| formula | symmetry | case | theory | remark | result | measured |
|---|---|---|---|---|---|---|
| hexagonal PdPtSi | P-62m | - | PET-OMat-S (machine-learned potential) | - | elastic stiffness coefficient c44 75.70 GPa; VRH Poisson's ratio 0.374; speed of sound (longitudinal, polycrystalline) 4.571 km s⁻¹; speed of sound (shear waves, polycrystal) 2.053 km s⁻¹; Debye characteristic temperature from elastic data 281.1 K | - |
| tetragonal BaSnTi₂O₆ | I4mm | - | MACE-MPA-0+D3(BJ) (machine-learned potential) | doubtful: it relaxed to a cell whose proportions differ from the given one's by over 8% | lowest ω_opt(Γ) (< 0 if imaginary) 99.75 cm-1 | - |
| Hf2N | P42/mnm | - | GGA-PBE | - | density of states N(E) averaged over approximately E_F ± 0.2 eV 0.409 states/eV per atom | - |
| cubic LaPb₃ | Pm-3m | at the lattice parameters of LaSn₃ | AM05 | doubtful | density of states N(E) averaged over approximately E_F ± 0.2 eV 0.637 states/eV per atom; average Fermi velocity 5.577 10⁵ m/s | - |
| cubic Ba₂ZrNbO₆ | Fm-3m | - | GGA-PBEsol | without LO-TO splitting | highest-frequency Γ mode without LO–TO splitting 742 cm-1 | - |
| tetragonal TiCo₂Al | P4/mmm | - | GGA-PBEsol | - | density of states N(E) averaged over approximately E_F ± 0.2 eV 0.601 states/eV per atom; average Fermi velocity 2.960 10⁵ m/s; spin polarisation near the Fermi level 31.55 %; maximum local spin moment 0.463 μ_B | TiCo2Al (Fm-3m): ordered moment 0.35 μB (for Co) |
| cubic LiAg₂As | Fm-3m | - | LDA | doubtful: it includes the strain energy of another functional's geometry | formation energy from the elements -0.20 eV atom⁻¹ | - |
| Cd2SeTe | P3m1 | - | MACE-MPA-0 (machine-learned potential) | - | average volume per atom 33.5 Å³/atom | - |
| Hf2Mo2C3N | R3m | - | PET-MAD-S 1.6 (machine-learned potential) | - | formation energy from the elements -0.72 eV atom⁻¹ | - |
| tetragonal NaAlH₄ | P4₂/nmc | - | GGA-PBEsol | doubtful | unit-cell parameter a 4.976 Å | - |
| InGaS2 | P-6m2 | +1.5% biaxial strain in the (0001) plane | r2SCAN+rVV10 | - | average volume per atom 24.4 Å³/atom | - |
| tetragonal Co₂Pd₅Cu₂₁ | P4/mmm | - | GGA-PBE | - | average volume per atom 12.6 Å³/atom | - |
| monoclinic FeNbO₄ | P2/c | - | GGA-PBEsol | not the ground state | formation energy from the elements -2.08 eV atom⁻¹ | - |
| cubic TiO₂ | Fd-3m | (001)-plane biaxial strain: +1.2% | GFN1-xTB (tight binding) | - | calculated bandgap 3.14 eV | unstrained TiO2 (phase not stated): band gap 3.0 eV (bulk) |
| cubic TaZn₂ | Fd-3m | - | revPBE | - | average volume per atom 15.2 Å³/atom | - |
| Cu3Au-type PdAu₃ | - | - | EAM (force field) | - | average volume per atom 16.4 Å³/atom | - |
| Mn6GaPdN2 | Fm-3m | - | LDA | - | net spin moment 0.16 μB per atom | - |
| ω-Nb | P6/mmm | - | r²SCAN | - | lowest ω_opt(Γ) (< 0 if imaginary) -165.2 cm-1 | - |
| Sb₂S₃ | - | two-dimensional crystal, +2.4% uniaxial strain along the shortest lattice vector | GGA-PBEsol | - | electron affinity 5.33 eV | - |
| tetragonal Si₂CGe | P-4m2 | (001)-plane biaxial strain: -2% | r²SCAN | - | average volume per atom 14.7 Å³/atom | - |
| ScPb2NbO6 | Pmm2 | -1.5% biaxial strain in the (010) plane | GGA-PBE | - | strain energy per atom 3.300 meV/atom; mean in-plane normal stress in the tension-positive convention -2.506 GPa | - |
| rhombohedral Ba₃Mg₂CdB₃O₉F₃ | R3 | - | PBE+D3 | - | m_e* 0.53 mₑ | - |
| rhombohedral BiFeO₃ | R3c | at a pressure of 2.5 GPa | GGA-PBEsol | - | maximum local spin moment 3.884 μ_B | BiFeO3 (R3c) at ambient pressure: ordered moment 3.8 μB (for Fe, approximate) |
| PdRu3 | Pm-3m | - | GGA-PBEsol | - | elastic stiffness coefficient c44 213.1 GPa; VRH Poisson's ratio 0.259; speed of sound (longitudinal, polycrystalline) 6.615 km s⁻¹; speed of sound (shear waves, polycrystal) 3.771 km s⁻¹; Debye characteristic temperature from elastic data 523.0 K | - |
| tetragonal ordered W₀.₂₅Mo₀.₇₅ | P4/mmm | - | GGA-PBEsol | - | density of states N(E) averaged over approximately E_F ± 0.2 eV 0.560 states/eV per atom; average Fermi velocity 4.951 10⁵ m/s | - |
| trigonal W₂MoCrN₄ | P3m1 | (10-10)-plane biaxial strain: +2% | GGA-PBE | doubtful | average volume per atom 10.1 Å³/atom | - |
| Sr2TaSnO6 | P4/mmm | at 10 GPa | GGA-PBE | - | calculated bandgap 0.00 eV | - |
| alpha-Fe | - | uniaxial strain ε = -1.2% along [001] | EAM (force field) | - | average volume per atom 11.6 Å³/atom | unstrained Fe (Im-3m): volume 11.64 Å³/atom (10 K, diffraction) |
| rhombohedral In₅Sn | R32 | - | GGA-PBEsol | - | density of states N(E) averaged over approximately E_F ± 0.2 eV 0.458 states/eV per atom | - |
| rhombohedral PbSnS₂ | R-3m | (11-20) plane strained biaxially by +1.5%, remaining dimensions unchanged | GGA-PBEsol | - | average nearest-neighbor distance ⟨d_NN⟩ 2.917 Å; shortest center-to-vertex distance in the S coordination polyhedron 2.900 Å; longest S–neighbour distance in the first coordination sphere 2.988 Å | - |
| HgZnTe2 | Pm | - | GGA-PBEsol | - | average volume per atom 30.9 Å³/atom | - |
| rhombohedral LuAlO₃ | R3c | - | MACE-MPA-0+D3(BJ) (machine-learned potential) | doubtful | formation energy from the elements -3.58 eV atom⁻¹ | - |